First-principles data

| compound | space group | method | remark | result | expt. |
|---|---|---|---|---|---|
| AgCN | R3m | r2SCAN+D3 | - | strongest Raman line above 50 cm⁻¹ 2217 cm⁻¹; scattering efficiency of the strongest Raman line above 50 cm⁻¹ 829.2 10⁻⁹ per cm and steradian; scattering efficiency of all the Raman lines above 50 cm⁻¹, longitudinal ones aside 1089.2 10⁻⁹ per cm and steradian; share of the strongest Raman line in the spectrum's area 76 %; highest vibration at Γ, without the longitudinal shift 2217 cm⁻¹ | highest zone-centre phonon 2164 cm⁻¹ (powder, infrared spectroscopy) |
| BeCdP4Si2 | I-4 | r2SCAN | with a line 83% as strong at 222 cm⁻¹ | strongest Raman line above 50 cm⁻¹ 315 cm⁻¹ | - |
| As4Se3 | Pnma | r2SCAN | - | strongest Raman line above 50 cm⁻¹ 239 cm⁻¹; scattering efficiency of the strongest Raman line above 50 cm⁻¹ 3920.2 10⁻⁹ per cm and steradian; scattering efficiency of all the Raman lines above 50 cm⁻¹, longitudinal ones aside 10725.3 10⁻⁹ per cm and steradian; share of the strongest Raman line in the spectrum's area 37 %; highest vibration at Γ, without the longitudinal shift 277 cm⁻¹ | - |
| PbCl2-type BaCl2 | - | r2SCAN | - | strongest Raman line above 50 cm⁻¹ 185 cm⁻¹; scattering efficiency of the strongest Raman line above 50 cm⁻¹ 21.0 10⁻⁹ per cm and steradian; scattering efficiency of all the Raman lines above 50 cm⁻¹, longitudinal ones aside 151.8 10⁻⁹ per cm and steradian; share of the strongest Raman line in the spectrum's area 14 %; highest vibration at Γ, without the longitudinal shift 204 cm⁻¹ | - |
| scheelite-type GeO4Zr | - | r2SCAN | with a line 78% as strong at 484 cm⁻¹ | strongest Raman line above 50 cm⁻¹ 374 cm⁻¹ | - |